First-principles data

According to DFT-HSE06, CaTiO3 (Amm2) has a computed smallest direct gap of 4.572 eV. As measured, CaTiO3 (orthorhombic perovskite, Pnma) has a smallest direct gap of 3.5 eV (Gamma-Gamma, approximate). At the DFT-PBEsol level, orthorhombic HfGe3O8 (Cmmm) (biaxially strained by -1.2% in the (001) plane) shows a computed smallest direct gap of 1.976 eV. At the DFT-PBEsol level, monoclinic Ba2LaAsO6 (C2/m) (constrained to the Ba2LaSbO6 lattice) shows a computed smallest direct gap of 3.047 eV. At the HSE06+D3(BJ)-ATM level, orthorhombic scandium oxide (Pbcn) shows a computed smallest direct gap of 5.512 eV. In experiments on Sc2O3 (Ia-3), the band gap is 5.9 eV (single crystal). At the DFT-PBEsol level, wurtzite magnesium telluride (P6_3mc) (biaxially strained by -3.6% in the (0001) plane) shows a computed smallest direct gap of 2.293 eV. Experiment gives unstrained MgTe (β, wurtzite, P63mc) a band gap of 3.49 eV (direct). At the DFT-r2SCAN level, a sheet of HfSnSiGeTe8 shows a computed smallest direct gap of 0.342 eV. At the DFT-PBE level, rhombohedral YAl3N4 (yttrium aluminum nitride) (R-3m) (constrained to the YSc3N4 lattice) shows a computed smallest direct gap of 1.440 eV. At the HSE06@PBE level, rhombohedral silicon carbide (R-3m) (+0.8% [11-20] uniaxial strain) shows a computed smallest direct gap of 2.695 eV. As measured, unstrained SiC (3C, F-43m) has a smallest direct gap of 6.0 eV (298 K). According to PBE0@PBE, rhombohedral sodium hydroxide (R3m) has a computed smallest direct gap of 5.975 eV. According to PBE0, monoclinic SiGe5P8 (Pm) has a computed smallest direct gap of 1.192 eV. According to HSE06@PBE, orthorhombic Cs2Pb2Br3I3 (Pmmm) has a computed smallest direct gap of 1.640 eV. Measurements on Cs2Pb2Br3I3 (alloy, Pnma) find a band gap of 2.17 eV (film, 295 K, optical absorption). At the DFT-r2SCAN level, orthorhombic Ba3Ti2ZrO9 (barium titanium zirconium oxide) (Cmmm) (biaxially strained by -0.8% in the (001) plane) shows a computed smallest direct gap of 2.608 eV. At the optB88-vdW level, corundum-type gallium oxide ((0001)-plane biaxial strain: +2.4%, cell clamped out of plane) shows a computed smallest direct gap of 2.545 eV. In experiments on unstrained Ga2O3 (corundum, R-3c), the smallest direct gap is 5.32 eV. At the LDA (VWN) level, rhombohedral bismuth telluride (R-3m) shows a computed smallest direct gap of 0.177 eV. As measured, it has a smallest direct gap of 0.18 eV. At the r2SCAN+D4 level, rhombohedral BiSbSTe2 (R3m) (biaxially strained by -2% in the (0001) plane) shows a computed smallest direct gap of 1.245 eV. According to DFT (LDA), rhombohedral Cs2Zn3ZrF12 (cesium zinc zirconium fluoride) (R-3m) (biaxially strained by +3.6% in the (0001) plane) has a computed smallest direct gap of 3.710 eV. According to PBEsol0, trigonal ScBAl2N4 (P3m1) has a computed smallest direct gap of 3.871 eV. At the DFT (LDA) level, hexagonal AlB5N6 (P-62m) shows a computed smallest direct gap of 3.258 eV. At the GW (G0W0@PBE) level, zinc-blende AlAs (F-43m) shows a computed smallest direct gap of 2.994 eV. Experimentally, it has a smallest direct gap of 3.03 eV (zinc blende, 300 K). At the HSEsol level, orthorhombic copper(II) fluoride (Pbca) (-0.5% [100] uniaxial strain) shows a computed smallest direct gap of 4.829 eV and a largest spin moment on one atom of 0.806 μB. In the lab, CuF2 (P21/c) shows an ordered moment of 0.75 μB (for Cu, at 1.9 K, by neutron diffraction, on a powder). At the HSE06@PBE level, Mg2PbGeO4 (Cm) shows a computed smallest direct gap of 2.621 eV. According to GW (G0W0@PBE), hexagonal cadmium sulfide (P6_3/mmc) (biaxially strained by +3% in the (11-20) plane) has a computed smallest direct gap of 0.838 eV. Measurements on unstrained CdS (P63mc) find a band gap of 2.4 eV (295 K). At the DFT-HSE06 level, trigonal W3SnS7Se (P3m1) shows a computed smallest direct gap of 1.334 eV. At the HSEsol level, tetragonal PbTi2SnO6 (lead titanium tin oxide) (P4mm) (biaxially strained by -1.5% in the (110) plane) shows a computed smallest direct gap of 2.859 eV. At the GW (G0W0@PBE) level, CuAu-ordered Ga2AsP (P-4m2) (biaxially strained by +2% in the (001) plane) shows a computed smallest direct gap of 0.972 eV. Measurements on GaP0.5As0.5 (alloy, F-43m) find a smallest direct gap of 2.04 eV (polycrystal, 1e+17 carriers per cm³, 300 K, electroreflectance). At the DFT-PBE level, rhombohedral Mg5Zn2O7 (magnesium zinc oxide) (R-3m) (+4.5% [11-20] uniaxial strain) shows a computed smallest direct gap of 2.777 eV. According to DFT-HSE06, rhombohedral lanthanum gallate has a computed smallest direct gap of 5.165 eV. In experiments on LaGaO3 (Pnma), the band gap is 4.4 eV. According to DFT-HSE06, trigonal ScAlN2 (scandium aluminum nitride) (P3m1) (+0.75% [0001] uniaxial strain) has a computed smallest direct gap of 4.460 eV. According to DFT-r2SCAN, monoclinic Sc5In2N7 (scandium indium nitride) (C2/m) (C2/m atomic arrangement with 48% mixed pairs) has a computed smallest direct gap of 1.686 eV. According to LDA (VWN), a 2D slab of InGaSSe (+2% uniaxial strain along the shortest lattice vector, other dimensions fixed) has a computed smallest direct gap of 1.120 eV. According to DFT-PBEsol, monoclinic sodium carbonate (biaxially strained by +3% in the (001) plane) has a computed smallest direct gap of 3.903 eV. At the DFT-HSE06 level, chalcopyrite CuInSe2 (I-42d) (+2% uniaxial strain along [001]) shows a computed smallest direct gap of 0.597 eV. As measured, unstrained CuInSe2 (chalcopyrite, I-42d) has a band gap of 1.04 eV.